Simulation summary

Fe<sub>2</sub>Pt<sub>3</sub>Ni (No. 123)
functional: DFT-PBEsol
remark: without LO-TO splitting
highest-frequency Γ mode without LO–TO splitting: 266 cm⁻¹

FeNiZn2 (P4/mmm), (110) surface, 5.5 Å film
functional: hybrid DFT (HSE06)
work function: 4.29 eV

MgHg3S4 (P-43m), Cl substituting for S, 1 in 32
functional: PET-OMat-S (machine-learned potential)
energy of substitution: -1.17 eV

pyrite-type MgO<sub>2</sub>, Ag substituting for Mg, 1 in 16
functional: SevenNet-l3i5 (machine-learned potential)
energy of substitution: 5.79 eV

Sc<sub>3</sub>GaO<sub>6</sub> (No. 148), Ge substituting for Ga (site 1 of 2), 1 in 4
functional: DFT (r2SCAN)
remark: doubtful
total spin magnetic moment of the cell: 0.464 μ_B
largest local spin magnetic moment μ<sub>spin</sub>: 0.027 μ_B

In<sub>2</sub>Al<sub>6</sub>AsPSb<sub>6</sub> (No. 8)
functional: SCAN+rVV10
remark: doubtful: it includes the strain energy of another functional's geometry
ΔE<sub>mix</sub> vs. Pm InAl<sub>3</sub>AsSb<sub>3</sub> and Pm InAl<sub>3</sub>PSb<sub>3</sub>: 0.124 meV per atom

NbW<sub>6</sub> (No. 12)
functional: DFT (r2SCAN)
mean atomic volume: 16.2 A^3/atom

GeSc2Te4 (I-4m2)
functional: DFT-PBEsol
formation enthalpy: -0.82 eV atom⁻¹

Heusler ScPd<sub>2</sub>In (No. 225), (110)-oriented surface, 9.2 Å film
functional: hybrid DFT (HSE06)
work function: 4.00 eV

Nb<sub>2</sub>Ir<sub>9</sub>Rh (No. 123), Au substituting for Ir (site 2 of 4), 11.1% Au
functional: r2SCAN+rVV10
mean density of states in a window of roughly ±0.4 eV centred on E<sub>F</sub>: 0.820 states/eV per atom

Sr2OTe (Cmcm), (110) surface, 4.1 Å film
functional: DFT-PBEsol
EA: 2.05 eV

BiSBr (No. 11), two-dimensional crystal, 1 layer
functional: HISS
computed band gap: 2.61 eV
experiment: bulk BiSBr (Pnma): band gap = 1.95 eV (experimental value quoted from Springer Materials)

Y<sub>2</sub>O<sub>2</sub>BrI (No. 99)
functional: DFT (LDA)
remark: doubtful
hole effective mass (harmonic mean over directions): 0.667 m₀

CaHg, thin (110)-oriented layer, about 10 Å thick
functional: DFT (LDA)
mean density of states in a window of roughly ±0.2 eV centred on E<sub>F</sub>: 0.754 states/eV per atom

MgZr<sub>2</sub>Pt (No. 99)
functional: PET-OMAD-S (machine-learned potential)
lowest zone-centre optic mode frequency (negative when imaginary): 111.3 cm⁻¹

triclinic TlSbS<sub>2</sub>, (001)-oriented surface, 11.2 Å film
functional: r2SCAN+SOC
EA: 3.54 eV

Sr<sub>2</sub>ZnO<sub>2</sub>I<sub>2</sub> (No. 12)
functional: EV93
computed widest gap in the density of states around E<sub>F</sub>: 3.917 eV
computed energy gap between occupied and unoccupied states: 3.917 eV

TiMo<sub>2</sub>Al<sub>2</sub> (No. 127)
functional: hybrid DFT (HSE06)
mean density of states in a window of roughly ±0.4 eV centred on E<sub>F</sub>: 0.210 states/eV per atom

Hf<sub>3</sub>Fe<sub>2</sub>In (No. 123), neutral Hf antisite on the Fe site, 24-atom cell, from the pure elements
functional: MS-B86bl
remark: doubtful: it includes the strain energy of another functional's geometry
defect formation enthalpy ΔH<sub>f</sub>: 3.12 eV

TaSi<sub>2</sub>C<sub>3</sub> (No. 36), (010)-oriented surface, 8.5 Å film
functional: hybrid DFT (HSE06)
remark: doubtful: it includes the strain energy of another functional's geometry
surface energy γ: 2.33 J/m²

Al<sub>2</sub>GeSe (No. 122)
functional: PET-OMAD-S+D3(BJ) (machine-learned potential)
Voigt–Reuss–Hill shear modulus: 28.13 GPa
Young's modulus (Voigt–Reuss–Hill average): 73.26 GPa
C11: 84.13 GPa
C12: 51.93 GPa
C13: 48.20 GPa
C33: 89.81 GPa

PdSe6I2 (P-1), sheet, 3 layers
functional: HSE06+D3
average nearest-neighbor distance: 2.412 Å
separation of the outermost nuclei along the surface normal: 17.64 Å
mean spacing of neighbouring layers: 6.746 Å

TiS3 (P21/m), Co substituting for Ti, 1 in 8
functional: DFT (LDA)
remark: doubtful: the moment doesn't fit the electron count, so bands are partly filled on this k-mesh
total spin magnetic moment of the cell: 0.670 μ_B
largest local spin magnetic moment μ<sub>spin</sub>: 0.292 μ_B

Mn<sub>2</sub>Fe<sub>5</sub> (No. 2)
functional: hybrid DFT (HSE06)
computed band gap: 0.00 eV

Ti5Au2Al (I4/mmm), (100) surface, 8.0 Å film
functional: DFT-PBEsol
surface energy γ: 1.93 J/m²

Ca<sub>2</sub>VO<sub>3</sub> (No. 12)
functional: PBEsol+DMFT
largest screened d-shell local moment in the paramagnetic phase: 2.917 μ_B
largest instantaneous d-electron local moment: 2.992 μ_B

Hg<sub>5</sub>S<sub>2</sub>Te<sub>3</sub> (No. 119), (100)-oriented surface, 8.9 Å film
functional: DFT (LDA)
remark: doubtful: it includes the strain energy of another functional's geometry
surface energy γ: 0.26 J/m²

PtGeTe (Pca21), (010) surface, 18.9 Å film
functional: HISS
EA: 5.06 eV

MgGa<sub>2</sub>SnN<sub>4</sub> (No. 6)
functional: GW (G0W0 from r2SCAN)
computed widest gap in the density of states around E<sub>F</sub>: 2.131 eV
computed energy gap between occupied and unoccupied states: 2.131 eV

GaF3 (R-3m)
functional: GLLB-SC
remark: doubtful
hole effective mass (harmonic mean over directions): 0.550 m₀

Ca<sub>2</sub>Zn<sub>3</sub>Ga<sub>4</sub>Si (No. 115), neutral Ga antisite on the Zn site (4-fold site), 30-atom cell, from the pure elements
functional: hybrid DFT (HSE06)
remark: doubtful: it includes the strain energy of another functional's geometry
defect formation enthalpy ΔH<sub>f</sub>: 0.10 eV

Ti<sub>6</sub>CN<sub>2</sub>O<sub>3</sub> (No. 12), (100)-oriented surface, 6.4 Å film
functional: DFT (r2SCAN)
mean density of states in a window of roughly ±0.2 eV centred on E<sub>F</sub>: 0.503 states/eV per atom